Computed values

Formula  Symmetry  Case  Functional  Remark  Result  experiment
gamma titanium aluminide  -  shear strain of +4.5% between the [110] and [001] directions  GGA-PBEsol  -  mean density of states in a window of roughly ±0.2 eV centred on EF 0.918 states/eV per atom; Fermi-surface average of vF 3.651 10⁵ m/s; E_strain 12.04 meV atom⁻¹; shear stress τ 5.428 GPa  -
tetragonal HgTaNi2  P4/mmm, No. 123  -  GGA-PBEsol  -  mean density of states in a window of roughly ±0.2 eV centred on EF 0.474 states/eV per atom; Fermi-surface average of vF 3.820 10⁵ m/s; polycrystalline shear modulus in the Voigt-Reuss-Hill approximation 57.90 GPa; VRH Young's modulus 155.5 GPa; C11 236.5 GPa; C12 168.8 GPa  -
tetragonal NdPd2Sn2  I4/mmm, No. 139  -  r²SCAN  doubtful: the cell isn't fully relaxed  volume per atom 23 Å^3/atom  -
antifluorite magnesium germanide  Fm-3m, No. 225  same cell size and shape as Mg2Si  PET-OMat-S (machine-learned potential)  without LO-TO splitting  highest optical phonon frequency at Γ 256 cm^-1  -
monoclinic BiAsTe3  P21/m, No. 11  -  r²SCAN  -  lattice parameter along the a axis 7.266 angstrom; b-axis length 4.210 angstrom; c 11.29 angstrom; ρ_calc 6.518 g/cm³; mean nearest-neighbor separation 2.887 angstrom; conventional-cell β 100.4 degrees  -
rhombohedral ordered Hg0.2Mg0.8Se0.4Te0.6  R3m, No. 160  uniaxial [11-20] strain of +0.8%  r²SCAN  -  effective mass of electrons 0.15 m₀  -
orthorhombic CsUAuSe3  Cmcm, No. 63  -  GGA-PBEsol  -  volume per atom 29 Å^3/atom  -
Rh  Fm-3m  -  revTPSS  -  volume per atom 14 Å^3/atom  volume 13.75 Å³/atom (diffraction)
In2Ga3As2Bi3  Imm2  -1.5% biaxial strain in the (001) plane  r²SCAN  -  lattice parameter along the a axis 4.338 angstrom; b-axis length 4.348 angstrom; c 31.87 angstrom; ρ_calc 6.717 g/cm³; mean nearest-neighbor separation 2.652 angstrom; minimum first-shell coordination distance d_min of In 2.659 angstrom  -
NpB12  Fm-3m  -  DFT-LDA  -  volume per atom 8 Å^3/atom  -
hexagonal ordered GaSe0.75S0.25  P63mc, No. 186  uniaxial [1-100] strain of +1.2%  rev-vdW-DF2  -  volume per atom 24 Å^3/atom  -
CaSc2Te4  I422  -  HSE  doubtful: the cell is unstable against strain in DFT  C11 18.51 GPa; C12 28.50 GPa; C13 12.23 GPa; C33 84.46 GPa; C44 -5.63 GPa  -